- WMoS<sub>3</sub>Se [P3m1, trigonal], +1% biaxial strain in the (0001) plane: GW (G₀W₀@PBEsol) calculated VBM–CBM gap 1.10 eV
- Ta<sub>2</sub>W<sub>2</sub>Mo<sub>3</sub> [C2/m, monoclinic], -2.4% biaxial strain in the (001) plane: DFT (PBEsol) V/N 15.7 Å³/atom
- Zn<sub>3</sub>STe<sub>2</sub> [C222, orthorhombic], +2.4% biaxial strain in the (001) plane, other dimensions held: DFT (PBE) electron effective mass m* 0.08 m_e
- BaSn<sub>3</sub>O<sub>4</sub> [Cm, monoclinic], on the lattice of PbSn3O4: DFT (PBE) electron effective mass m* 0.84 m_e
- WSSe, freestanding sheet: PBE+SOC (remark: doubtful) EA 3.40 eV
- SrCd<sub>2</sub>As<sub>2</sub> [P-3m1, trigonal]: AM05 ΔE<sub>f</sub> -0.60 eV atom⁻¹
- CoCuAl<sub>5</sub> [Cm, monoclinic], +2.4% uniaxial strain along [010], other dimensions held: DFT-LDA density of electronic states g(E) within roughly 0.2 eV on either side of the Fermi level 0.368 states/eV per atom, energy relative to the unstrained structure 5.749 meV/atom, tension-positive uniaxial stress 5.331 GPa
- TiZrO<sub>4</sub> [P-4m2, tetragonal]: MACE-MPA-0 (machine-learned potential) V/N 11.1 Å³/atom
- GaAlO<sub>3</sub> [R32, rhombohedral]: r2SCAN meta-GGA bulk elastic modulus 246 GPa
- Ru2B3 [P63/mmc], +1% biaxial strain in the (0001) plane, other dimensions held: DFT (PBEsol) (remark: without LO-TO splitting) highest optical phonon frequency at Γ 713 cm⁻¹
- HfVNbN3 [Imm2], at 16 GPa: MACE-MPA-0 (machine-learned potential) V/N 10.1 Å³/atom
- alpha-sodium hydroxide: DFT (PBE) V/N 11.2 Å³/atom [experiment: NaOH (P21/m): volume = 10.98 Å³/atom (diffraction)]
- In<sub>2</sub>TeS [Fmmm, orthorhombic]: DFT (PBE) (remark: doubtful: it includes the strain energy of another functional's geometry) ΔE<sub>f</sub> -0.29 eV atom⁻¹
- HfTa<sub>2</sub>C<sub>3</sub> [Cmmm, orthorhombic]: rSCAN calculated VBM–CBM gap 0.00 eV
- VPtAuSi<sub>3</sub> [Pmc2<sub>1</sub>, orthorhombic]: DFT (PBE) ΔE<sub>f</sub> -0.40 eV atom⁻¹
- CoPt<sub>7</sub>Si<sub>8</sub> [Pm, monoclinic]: DFT (PBE) average distance from the Co site to its 10 nearest neighbors 2.595 Å
- NiAg<sub>3</sub> [Pm-3m, cubic]: EAM (force field) v<sub>L</sub> (polycrystal) 4.154 km s⁻¹, aggregate shear-wave velocity V<sub>S</sub> 2.019 km s⁻¹, θ<sub>D</sub> from elastic constants 268.8 K
- rutile NiF2 [P42/mnm], +1% biaxial strain in the (001) plane: DFT (PBEsol) (remark: doubtful) energy relative to the unstrained structure 0.475 meV/atom, mean in-plane stress σ<sub>∥</sub> (positive = tensile) 1.221 GPa
- PtPb [P63/mmc], +1% biaxial strain in the (10-10) plane: DFT (PBEsol) density of electronic states g(E) within roughly 0.2 eV on either side of the Fermi level 0.497 states/eV per atom, average v<sub>F</sub> 7.777 10⁵ m/s, energy relative to the unstrained structure 1.934 meV/atom, mean in-plane stress σ<sub>∥</sub> (positive = tensile) 1.460 GPa
- c-hafnia: PBE0@PBE calculated VBM–CBM gap 6.41 eV [experiment: HfO2 (phase not stated): band gap = 5.8 eV (approximate)]
- nickel thiophosphate (NiPS<sub>3</sub>) [C2/m, monoclinic], +3.6% shear strain between [010] and [001]: optB88-vdW total magnetic moment per atom 0.00 μB per atom
- Cu<sub>3</sub>In<sub>2</sub>AlO<sub>6</sub> [C2/m, monoclinic], at 3 GPa: DFT (PBE) cell parameter a 11.68 Å, b 3.149 Å, unit-cell edge length c 9.457 Å, theoretical density 5.949 g/cc, mean nearest-neighbour distance 1.910 Å, smallest first-neighbour distance of oxygen 1.821 Å
- In<sub>3</sub>P<sub>2</sub>As [P3m1, trigonal]: PBE+D3(BJ) V/N 26.4 Å³/atom
- MnFe<sub>2</sub>Ni<sub>3</sub> [Pmma, orthorhombic]: PET-OMat-S (machine-learned potential) bulk elastic modulus 109 GPa